Experimentally, unstrained SiC (F-43m) has a volume of 10.35 Å³/atom (diffraction). When 3C-SiC (F-43m, no. 216) (biaxially strained by +0.5% in the (111) plane) is calculated with EDIP (force field), the volume is 10.5 Å^3/atom.
We ran WC on RuCuAl (P-3m1, no. 164) and found that its electronic density of states near the Fermi level (within about 0.2 eV) is 0.606 states/eV per atom.
Experimentally, unstrained W (Im-3m) has a resistivity of 5.49 μΩ cm (bulk). When W (Im-3m, no. 229) (under uniaxial strain of +1.5% in the [110] direction) is calculated with DFT-r2SCAN, the electron-phonon resistivity at 300 K is 5.2 micro-ohm cm.
We ran DFT-PBEsol on KAuS (Cmcm, no. 63) (remark: without LO-TO splitting) and found that its highest phonon wavenumber at q = 0 (without LO–TO splitting) is 333 cm-1.